Simulation summary

| formula | space group | case | theory | calculated band gap E_g [eV] | measured |
|---|---|---|---|---|---|
| ferroelectric orthorhombic HfO₂(100) | - | 7.8 Å thin film | DFT (PBEsol) | 2.19 | bulk HfO2 (phase not stated): band gap 5.8 eV (approximate) |
| rock-salt TaC | Fm-3m | (110) surface, 14.3 Å film | DFT (PBE) | 0.00 | - |
| MnNi₂Si | - | film, in (110) orientation,, film thickness ~8 Å | DFT-LDA | 0.00 | - |
| c-BN(110) | - | 9.0 Å thin film | HSE03 | 3.45 | bulk BN (zincblende, F-43m): band gap 6.4 eV (300 K, indirect) |
| tetragonal BiLaOS₂ | - | 2D slab, 2-layer | HSE06@PBE | 1.02 | bulk BiLaOS2 (layered BiS2-type, P4/nmm): band gap 1.1 eV (ceramic, 300 K, ultraviolet photoemission) |
| Ca₂O₆TiZr | No. 87 | - | hybrid DFT (HSE06) | 4.43 | - |
| Cs₂H₂O₈SSe | No. 7 | - | DFT (PBE) | 4.02 | - |
| Mo₃S₄Se₂ | No. 8 | 2D slab, 2-layer | PBE+D3(BJ) | 0.94 | - |
| orthorhombic PtSi(100) | - | 5.6 Å thin film | DFT (PBEsol) | 0.00 | bulk PtSi (B31, Pnma): band gap 0 eV (a metal, no gap) |
| AsO₄P | No. 62 | 2D slab, 1 ML | HSE06@PBE | 6.37 | - |
| LiPd | - | film, in (112̄0) orientation,, thickness ~10 Å, Ag replacing the outermost Li atoms | DFT (PBE) | 0.00 | - |
| hexagonal LiSbZn(101̄0) | No. 186 | 15.5 Å thin film | HSE06@PBE | 0.81 | - |
| AlO₄Ta(010) | No. 60 | 5.6 Å thin film | DFT (PBE) | 4.49 | - |
| FeMnP₂Te₆ | No. 146 | 2D slab, 1 ML | rVV10 | 0.00 | - |
| Al₂CS(112̄0) | No. 160 | 3.4 Å thin film | hybrid DFT (HSE06) | 2.64 | - |
| ordered GaTe₀.₅Se₀.₅ | No. 156 | - | HSE06@PBE | 0.94 | GaTe0.5Se0.5 (alloy, monoclinic, C2/m): band gap 1.8 eV (nanostructure, photoluminescence) |